Computed values

NiTeMoO6 (space group #18) by r²SCANh (remark: not the ground state) → computed band gap 3.6 eV
Ru3Co2Ga5 (space group #166), with the lattice vectors of Ru3Co2Al5 by DFT-PBEsol → computed band gap 0.0 eV
Pb2CoSbO6 (space group Fm-3m) by PBEsol+SOC (remark: doubtful: the cells may be in different spin or electronic states, so their differences needn't come from the stated change) → computed band gap 0.0 eV
SnSeTe, free-standing 2D crystal by DFT-HSE06 (remark: doubtful: the gap is so narrow that the bands may be crossed or inverted) → computed band gap 0.1 eV
rock-salt SnTe (space group #225), ε_[001] = -1.6%, uniaxial by DFT-HSE06 → computed band gap 0.2 eV [measured: unstrained SnTe (rock-salt, Fm-3m): band gap = 0.3 eV (0 K, direct)]
MgGeTe2 (space group #123) by TPSSh (remark: doubtful) → computed band gap 0.2 eV
Ag2CdGeS3Se (space group #8) by PBEsol+D3(BJ) → computed band gap 0.3 eV
TiVPtS6 (space group Cm), on the lattice of TiVPtSe6 by r²SCAN+D3(BJ) → computed band gap 0.0 eV
C10H7F2N3O (space group #2) by HSE06+D3 → computed band gap 4.4 eV
chalcopyrite MgSiP2, uniaxial strain ∥ [100]: +1%, transverse dimensions constant by DFT-PBEsol → computed band gap 1.2 eV [measured: unstrained MgSiP2 (chalcopyrite, I-42d): band gap = 2.03 eV]
Pb3SnCd2S6 (space group #164) by DFT-r2SCAN → computed band gap 0.7 eV
C8H6Te2 (space group #14) by PBE0 → computed band gap 3.3 eV
IrCo4Ni2 (space group #160) by DFT-r2SCAN → computed band gap 0.0 eV
CaBi2O6 (space group #162), +1% equibiaxial strain in (10-10), other strain components zero by DFT-HSE06 → computed band gap 2.7 eV
Sr2Ag2PtO2Se2 (space group #139) by DFT-HSE06 (remark: doubtful) → computed band gap 0.5 eV
ordered Mg1.5Zn0.5VO4 (space group #166), ε_[0001] = +2.4%, uniaxial by DFT-HSE06 → computed band gap 0.0 eV
Hf4ZrN4 (space group #87), -1.5% equibiaxial strain in (001), other strain components zero by DFT-r2SCAN → computed band gap 0.0 eV
Nb8Fe (space group #69), pressurized to 2 GPa by DFT-HSE06 → computed band gap 0.0 eV
NaCaPbNbO6 (space group #216) by DD-RSH-CAM → computed band gap 4.6 eV
TaNi3 (space group #59) by MS1 → computed band gap 0.0 eV
famatinite-type In0.75Ga0.25As, ε_[001] = +3%, uniaxial by CAM-B3LYP → computed band gap 2.4 eV [measured: unstrained In0.75Ga0.25As (alloy, F-43m): band gap = 0.57 eV (13 K, photoluminescence)]
Fe2PtAu3Ir2 (space group Pmmm), +1.6% biaxial strain in the (010) plane by PBEsol+DMFT → computed band gap 0.0 eV
ScSb3Se6 (space group R-3m) by r²SCAN+rVV10 (remark: doubtful: the gap is so narrow that the bands may be crossed or inverted) → computed band gap 0.1 eV
CaSc2SiO6 (space group #9) by DFT-HSE06 → computed band gap 6.2 eV